{"compound": "ordered Sn0.5Ge0.5O2", "space_group": "Pmn2_1", "system": "+4.5% uniaxial deformation along [100]", "method": "GGA-PBEsol", "lattice constant a [Å]": 3.204, "lattice constant b [Å]": 9.086, "lattice constant c [Å]": 4.510, "density [g/cm³]": 6.459, "mean distance to the nearest neighbour [Å]": 1.941, "shortest distance from Ge to its first shell of neighbours [Å]": 1.850}
{"compound": "HfMn6Sn6", "space_group": "P6/mmm", "system": "+0.75% uniaxial deformation along [0001]", "method": "GGA-PBEsol", "volume [Å³/atom]": 16.7}
{"compound": "kagome LuMn6Sn6", "space_group": "P6/mmm", "system": "-1% biaxial strain in the (0001) plane", "method": "GGA-PBE", "density of states within about 0.4 eV of the Fermi level [states/eV per atom]": 0.550, "spin polarisation near the Fermi level [%]": -14.13, "largest spin moment on one atom [μB]": 2.239, "energy relative to the unstrained cell [meV/atom]": 3.343, "mean in-plane stress, positive in tension [GPa]": -2.903, "expt.": "unstrained LuMn6Sn6 (P6/mmm): ordered moment = 2.14 μB (for Mn, 2 K, neutron diffraction)"}
{"compound": "ordered Mg0.125Zn0.875O", "space_group": "Pm", "system": "-1.6% uniaxial deformation along [010]", "method": "LDA", "hole mass (harmonic mean over directions) [m_e]": 0.555}
{"compound": "ordered PbZr0.5Ti0.5O3", "space_group": "P4mm", "system": "+1.6% equibiaxial strain in (001), other strain components zero", "method": "AM05", "energy relative to the unstrained cell [meV/atom]": 5.840, "mean in-plane stress, positive in tension [GPa]": 4.552}
{"compound": "Nb2AlC MAX phase", "space_group": "P6_3/mmc", "system": "under biaxial strain of +0.75% in the (0001) plane", "method": "GGA-PBE", "volume [Å³/atom]": 14.8}
{"compound": "CsGaSeTe", "space_group": "Fmmm", "method": "GGA-PBEsol", "volume [Å³/atom]": 33.1}
{"compound": "ordered W0.5Mo0.5SSe", "space_group": "P3m1", "method": "WC", "mean electron mass [m_e]": 0.53}
{"compound": "FeOCl", "space_group": "P2/c", "method": "revTPSS", "largest spin moment on one atom [μB]": 3.733}
{"compound": "TaCu5", "space_group": "P6_322", "method": "rSCAN", "remark": "doubtful: the average over energy may be far from the value at the Fermi level itself, and can even change the other way", "density of states within about 0.4 eV of the Fermi level [states/eV per atom]": 0.522}
{"compound": "ordered Mg0.5Zn0.5O", "space_group": "P-6m2", "system": "-0.8% uniaxial deformation along [0001]", "method": "GGA-PBEsol", "lowest optical phonon at the zone centre (negative if imaginary) [cm⁻¹]": 197.9, "mean electronic relative permittivity": 3.907, "long-wavelength refractive index (mean over directions)": 1.977}
{"compound": "Ni4GeSi3", "space_group": "Pm", "system": "+2% uniaxial strain along [010], other dimensions held", "method": "PW91", "density of states within about 0.2 eV of the Fermi level [states/eV per atom]": 0.307}
{"compound": "MnCl2", "system": "atomically thin sheet", "method": "LDA+U", "ionization energy [eV]": 7.20}
{"compound": "Cr2SbO5", "space_group": "I4_1/amd", "method": "r²SCAN", "largest spin moment on one atom [μB]": 3.130}
{"compound": "ordered PbS0.5Se0.5", "space_group": "P4/mmm", "system": "under uniaxial strain of +3% in the [001] direction, other dimensions fixed", "method": "TPSS", "remark": "without LO-TO splitting", "top optical phonon [cm-1]": 84}
{"compound": "Fe", "space_group": "I4/mmm", "method": "GGA-PBE", "density of states within about 0.4 eV of the Fermi level [states/eV per atom]": 1.284, "largest spin moment on one atom [μB]": 1.586, "expt.": "Fe (γ (fcc), Fm-3m): ordered moment = 0.7 μB (for Fe, approximate, metastable γ-Fe at low temperature)"}
{"compound": "CsSrCl3", "space_group": "Cm", "system": "-0.75% uniaxial deformation along [100]", "method": "GGA-PBEsol", "lattice constant a [Å]": 7.898, "lattice constant b [Å]": 7.981, "lattice constant c [Å]": 5.640, "density [g/cm³]": 3.054, "mean distance to the nearest neighbour [Å]": 2.980, "mean transverse strain [%]": 0.280}
{"compound": "In2PbP2", "space_group": "Cmcm", "system": "cell parameters taken from Au2PbP2", "method": "GGA-PBE", "calculated band gap [eV]": 0.00}
{"compound": "AuInH4", "space_group": "Cmmm", "system": "under an applied pressure of 4.5 GPa", "method": "PBE+D3(BJ)", "density of states within about 0.2 eV of the Fermi level [states/eV per atom]": 0.119}
{"compound": "Ba3HfO5", "space_group": "I4/mcm", "method": "GGA-PBEsol", "calculated band gap [eV]": 2.63}
{"compound": "In2O2Te", "space_group": "I4/mmm", "method": "GGA-PBEsol", "remark": "doubtful: it includes the strain energy of another functional's geometry", "energy of formation [eV/atom]": -0.90}
{"compound": "monoclinic Se", "space_group": "P2_1/c", "system": "under biaxial strain of -1.5% in the (001) plane", "method": "HSE06@PBE", "calculated smallest direct gap [eV]": 1.906, "expt.": "unstrained Se (β, P21/c): band gap = 1.74 eV"}
{"compound": "MoCoAl10", "space_group": "R-3", "system": "under uniaxial strain of -1.5% in the [1-100] direction, other dimensions fixed", "method": "LDA", "density of states within about 0.4 eV of the Fermi level [states/eV per atom]": 0.455, "energy relative to the unstrained cell [meV/atom]": 1.862, "uniaxial stress, positive in tension [GPa]": -2.730}
{"compound": "TaTi2Co6", "space_group": "C222", "method": "EAM (force field)", "lowest optical phonon at the zone centre (negative if imaginary) [cm⁻¹]": -75.16}